CsBi3Se5 (#62), on the r2SCAN+rVV10 structure
functional: HISS
calculated energy gap: 1.7 eV

manganosite (MnO)
functional: r2SCAN+rVV10
remark: with HSE06's ε∞
highest phonon frequency as q → 0 including the nonanalytic term: 555 cm^-1
wavenumber of the LO mode at the zone centre: 555 cm^-1
experimental value: zone-centre LO phonon = 552 cm⁻¹ (infrared reflectivity oscillator fit)

chalcopyrite ZnSnAs2
functional: r2SCANh
volume: 25 Å^3/atom
experimental value: volume = 25.04 Å³/atom (diffraction)

rock-salt YS
functional: vdW-DF-cx
formation energy from the elements: -2.2 eV per atom

CdP4 (#14)
functional: AM05
calculated energy gap: 0.3 eV
experimental value: band gap = 1.0 eV (monoclinic)

EuZn2P2 (#164)
functional: PBE+D3
formation energy from the elements: -0.8 eV per atom

rhombohedral Sb2Te3 (#166)
functional: RPBE
remark: it relaxed far from the starting structure; the highest of several in any direction
wavenumber of the LO mode at the zone centre: 156 cm^-1

siderite (FeCO3) (#167)
functional: r2SCAN, with HSE06's ε∞
ε(0): 8
experimental value: static permittivity = 7 (siderite, mineral, radio to microwave frequency)

YAg (#221)
functional: vdW-DF3-opt2
volume: 23 Å^3/atom
experimental value: volume = 23.52 Å³/atom (diffraction)

La3Si2 (#127)
functional: HSEsol
formation energy from the elements: -0.7 eV per atom

B2 CsCl
functional: revTPSS
TO phonon frequency at Γ: 87.4 cm^-1
experimental value: zone-centre TO phonon = 99.01 cm⁻¹ (CsCl type)

skutterudite LaRu4Sb12
functional: r2SCAN0
formation energy from the elements: -0.6 eV per atom

CaMgSi (#62)
functional: MS2
longitudinal sound speed: 7.16 km/s
transverse sound velocity: 4.49 km/s
Debye temperature θ_D: 519 K

RbClO3 (R3m)
functional: vdW-DF2
remark: without LO-TO splitting
highest phonon wavenumber at q = 0 (without LO–TO splitting): 795 cm^-1

CuSiO3·H2O (#148)
functional: DFT (r2SCAN)
formation energy from the elements: -1.7 eV per atom
experimental value: formation enthalpy = -324.8 kcal/mol for CuSiO3(H2O), or -1.761 eV/atom (dioptase)

hexagonal LaBr3
functional: vdW-DF-cx
formation energy from the elements: -2.1 eV per atom
experimental value: formation enthalpy = -904.3 kJ/mol (298.15 K, quoted from Cordfunke and Konings' critical assessment)

wurtzite-stannite Cu2CdSiS4
functional: optB88-vdW
a-axis lattice constant: 7.665 angstrom
lattice constant b: 6.491 angstrom
c lattice constant: 6.292 angstrom
experimental value: a = 7.6, b = 6.48, c = 6.25 Å (diffraction, on the paper's own axes)

demicheleite-(I) (BiSI) (#62)
functional: RPBE
remark: it relaxed far from the starting structure
calculated energy gap: 2.2 eV
experimental value: band gap = 1.63 eV (band-edge photoluminescence peak at room temperature)

szomolnokite (FeSO4·H2O) (#15)
functional: PBEsol, Reuss's bound, as under hydrostatic pressure
bulk modulus: 47 GPa
experimental value: bulk modulus = 45 GPa (high-pressure diffraction)

CsCuS6 (P-1)
functional: vdW-DF-cx
a-axis lattice constant: 7.007 angstrom
lattice constant b: 10.636 angstrom
c lattice constant: 11.097 angstrom
α: 74.65 deg
angle β between lattice vectors a and c: 87.01 deg
interaxial angle gamma: 78.46 deg

Heusler Pd2ZrAl (#225)
functional: PBE+D3
volume: 16 Å^3/atom

rock-salt LaSb (Fm-3m)
functional: r2SCAN+rVV10, corrected for spin-orbit coupling
calculated energy gap: 0.0 eV
experimental value: band gap = 0 eV (NaCl type, a metal, no gap)

ZrGeTe4 (#36)
functional: DFT (r2SCAN)
calculated energy gap: 0.6 eV
experimental value: band gap = 0.5 eV (photoresponse onset)

CsAg5Te3 (P42/mnm)
functional: PBE0
a-axis lattice constant: 14.874 angstrom
c lattice constant: 4.639 angstrom
experimental value: a = 14.67, c = 4.6 Å